DFT results

rhombohedral InBPSb in R3m, no. 160, under biaxial strain of -1.5% in the (0001) plane; HSE06@PBE; theoretical band gap: 0.8 eV
cubic CdF2, keeping the CaF2 lattice; PBEsol; theoretical band gap: 2.8 eV [observed: unstrained CdF2 (Fm-3m): band gap = 8.0 eV (approximate value)]
fluorite-type SnO2; HSE06; theoretical band gap: 1.5 eV [observed: SnO2 (tetragonal, P42/mnm): band gap = 3.6 eV]
B1 SrTe; GW (G0W0@LDA); theoretical band gap: 2.7 eV [observed: smallest direct gap = 3.6 eV (optical spectroscopy)]
tetragonal ordered In0.5Al0.5P in P-4m2, no. 115, keeping the GaAlP2 lattice; PBEsol; theoretical band gap: 1.1 eV [observed: In0.5Al0.5P (zincblende random alloy, F-43m): smallest direct gap = 2.6 eV (film, low-temperature optical absorption)]
tetragonal Al2NiRh in P4/mmm, no. 123; WC; theoretical band gap: 0.0 eV
MgZnTe2 in P-4m2, +1% biaxial strain in the (001) plane, other dimensions held; HSE06; theoretical band gap: 2.4 eV
trigonal ZnBeS2 in P3m1, no. 156, uniaxial [0001] strain of +3%, laterally clamped; GW (G0W0@PBE); theoretical band gap: 4.2 eV